DFT results

TaNb$_2$VO$_{10}$ (Pm, #6) by PET-OMat-S (machine-learned potential) (remark: doubtful: it relaxed to a cell whose proportions differ from the given one's by over 8%) => volume 18 Å³ per atom
orthorhombic dicalcium silicide, under uniaxial strain of -3% in the [010] direction by SevenNet-0+D3(BJ) (machine-learned potential) => volume 26 Å³ per atom
In$_2$Ga$_5$As$_7$ (Cm, #8), Cm-type order, 38% pairs of dissimilar atoms by PBE => volume 25 Å³ per atom
InBN$_2$ (P3m1, #156) by PET-OMAD-S (machine-learned potential) => volume 10 Å³ per atom
WPdSi (Cm, #8) by PBEsol => volume 14 Å³ per atom
GeSnO$_3$ (Pm-3m, #221) by r2SCAN => volume 13 Å³ per atom
In$_3$P$_2$As (P3m1, #156) by GFN1-xTB (tight binding) => volume 27 Å³ per atom
gallium(III) nitride (P6$_3$/mmc, #194) by GFN1-xTB (tight binding) => volume 11 Å³ per atom [experiment: GaN (P63mc): volume 11.52 Å³/atom (diffraction)]